Calculated properties

Calculations on monoclinic CoFeC [P2/m] ((1,1) superlattice) with PET-OMat-S (machine-learned potential) yield a volume of 9.3 Å³/atom.
With r2SCAN, we obtain for tetragonal ZnRu<sub>4</sub>V<sub>2</sub>Si [P4/nmm] ((2,2) superlattice) a volume of 13.1 Å³/atom.
With PET-OMAD-S (machine-learned potential), we obtain for trigonal In<sub>3</sub>Al<sub>3</sub>Os<sub>2</sub>Hf<sub>4</sub> [P-3m1] ((2,2) superlattice) a volume of 18.1 Å³/atom.
Calculations on tetragonal Sr<sub>4</sub>CaCdN<sub>2</sub>Bi<sub>2</sub> [P4/mmm] ((1,1) superlattice) with r2SCAN yield a volume of 26.2 Å³/atom.
Calculations on orthorhombic Ir<sub>5</sub>Co<sub>5</sub>W<sub>2</sub> [Pmmm] ((1,1) superlattice) with SevenNet-0 (machine-learned potential) yield a volume of 13.2 Å³/atom.
With PET-OMat-S (machine-learned potential), we obtain for orthorhombic AlAg<sub>2</sub>Ba [Cmcm] a volume of 26.6 Å³/atom.
When Cr2B (I4/mcm) is measured, the volume is 9.67 Å³/atom (diffraction). Calculations on CuAl2-type dichromium boride with r2SCAN yield a volume of 9.2 Å³/atom.
With PET-OMat-S (machine-learned potential), we obtain for orthorhombic Ni<sub>3</sub>Cu<sub>3</sub>Rh<sub>2</sub> [Pmmn] ((2,2) superlattice) a volume of 12.1 Å³/atom.
With PBEsol, we obtain for NiCo3Al2 [P4/mmm] a volume of 11.0 Å³/atom.
With EAM (force field), we obtain for cubic PtCo<sub>4</sub>W [F-43m] a volume of 12.6 Å³/atom.
With PET-OMat-S (machine-learned potential), we obtain for orthorhombic PbSnRh<sub>10</sub> [Cmmm] ((1,1) superlattice) a volume of 15.3 Å³/atom.
Experiment gives RuTa (P4/mmm) a volume of 15.37 Å³/atom (diffraction). Calculations on tetragonal RuTa [P4/nmm] with r2SCAN yield a volume of 16.0 Å³/atom.
Calculations on rhombohedral TaSeS [R-3m] ((4,4) superlattice) with r2SCAN+D3(BJ) yield a volume of 20.9 Å³/atom.
Calculations on BaPdRuSiGe [C222] (2 + 2 superlattice) with PBEsol yield a volume of 20.4 Å³/atom.
In experiments on Ir3Ti (Pm-3m), the volume is 14.36 Å³/atom (diffraction). Calculations on Cu3Au-type Ir<sub>3</sub>Ti with PBEsol yield a volume of 14.1 Å³/atom.
Calculations on tetragonal PbSnCa<sub>2</sub>AsP [P4mm] ((1,1) superlattice) with HSE06 yield a volume of 27.3 Å³/atom.
With PET-OMat-S (machine-learned potential), we obtain for NdReGe [P4/nmm] a volume of 21.1 Å³/atom.
Calculations on hexagonal NbTi [P-6m2] ((1,1) superlattice) with r2SCAN yield a volume of 17.9 Å³/atom.
With PBEsol, we obtain for monoclinic AlMnB [C2/m] a volume of 10.2 Å³/atom.
Calculations on tetragonal SnHg<sub>2</sub>GeAs<sub>2</sub>P<sub>2</sub> [P-4] ((2,2) superlattice) with SG4 yield a volume of 24.9 Å³/atom.
With r2SCAN, we obtain for hexagonal Ru<sub>3</sub>Ir<sub>3</sub>Nb<sub>2</sub> [P-6m2] ((1,1) superlattice) a volume of 14.7 Å³/atom.
Calculations on orthorhombic AgPdRhZr [Pmmm] with SCAN yield a volume of 16.1 Å³/atom.
Calculations on orthorhombic ZnAg<sub>2</sub>BaGe [Imm2] with HSE06 yield a volume of 23.7 Å³/atom.
As measured, RuB2 (Pmmn) has a volume of 8.97 Å³/atom (diffraction). Calculations on orthorhombic ruthenium diboride (RuB<sub>2</sub>) [Pmmn] with PBEsol yield a volume of 8.8 Å³/atom.